First-principles data

Calculations on Au7AgPdSn3 in Imm2 with optB88-vdW (remark: doubtful: it includes the strain energy of another functional's geometry) yield an enthalpy of formation of -0.10 eV/atom.
Experiment gives unstrained FeCo (phase not stated) a band gap of 0 eV (metallic, no gap). Calculations on B2 FeCo in No. 221 (+3% isotropic strain within the (110) plane) with HSEsol yield a calculated bandgap of 0.00 eV.
With M06-SX, we obtain for CrNi<sub>2</sub>Se<sub>4</sub> in No. 111 a calculated bandgap of 0.00 eV.
With DFT-PBEsol, we obtain for Al<sub>3</sub>PdSr in No. 107 a single-crystal elastic constant C33 of 119.0 GPa, a single-crystal elastic constant C44 of 41.59 GPa, a Poisson's ratio (Voigt–Reuss–Hill average) of 0.286, a longitudinal sound velocity v<sub>l</sub> (polycrystalline) of 5.265 km s⁻¹, a shear sound speed (polycrystalline) of 2.884 km s⁻¹ and a Debye temperature from elastic constants of 349.7 K.
In the lab, AgTlSe (Pnma) shows a volume of 25.11 Å³/atom (diffraction). With r²SCAN+rVV10, we obtain for AgTlSe in No. 129 a cell volume per atom of 25.1 Å3/atom.
With PET-MAD-S 1.6 (machine-learned potential), we obtain for SnZnCu<sub>4</sub> in No. 12 (remark: doubtful: it relaxed to a cell whose proportions differ from the given one's by over 8%) an enthalpy of formation of 0.02 eV/atom.
Calculations on InRhU in No. 189 (+1.5% biaxial strain parallel to (0001), zero out-of-plane strain) with DFT-PBEsol yield a density of electronic states g(E) within roughly 0.2 eV on either side of the Fermi level of 2.160 states/eV per atom, a spin polarization around the Fermi energy of 58.58 %, a largest local magnetic moment (spin contribution) of 1.778 μB, a strain energy E<sub>s</sub> of 7.727 meV atom⁻¹ and an average in-plane stress (tensile positive) of 3.699 GPa.
Calculations on Mn5Ga2C3 in R-3m with DFT-r2SCAN (remark: doubtful: it includes the strain energy of another functional's geometry) yield an enthalpy of formation of -0.12 eV/atom.
When AlCo2Mn (Fm-3m) is measured, the saturation moment per atom is 1 μB. With DFT-r2SCAN, we obtain for L21 AlCo<sub>2</sub>Mn a magnetic moment of 1.02 μB/atom.
Calculations on Sn5S2SeTe2 in R-3m (-0.8% biaxial strain in the (0001) plane) with optPBE-vdW yield a cell volume per atom of 28.9 Å3/atom.
With SevenNet-l3i5 (machine-learned potential), we obtain for B2 plutonium monosulphide a Hill shear modulus of 24.90 GPa, a Hill-averaged Young's modulus of 63.36 GPa, a single-crystal elastic constant C11 of 125.9 GPa, a single-crystal elastic constant C12 of 6.65 GPa, a single-crystal elastic constant C44 of 12.58 GPa and a Poisson's ratio (Voigt–Reuss–Hill average) of 0.273.
With DFT-PBEsol, we obtain for TaZrHfTe<sub>6</sub> in No. 146 (remark: doubtful: it includes the strain energy of another functional's geometry) an enthalpy of formation of -0.66 eV/atom.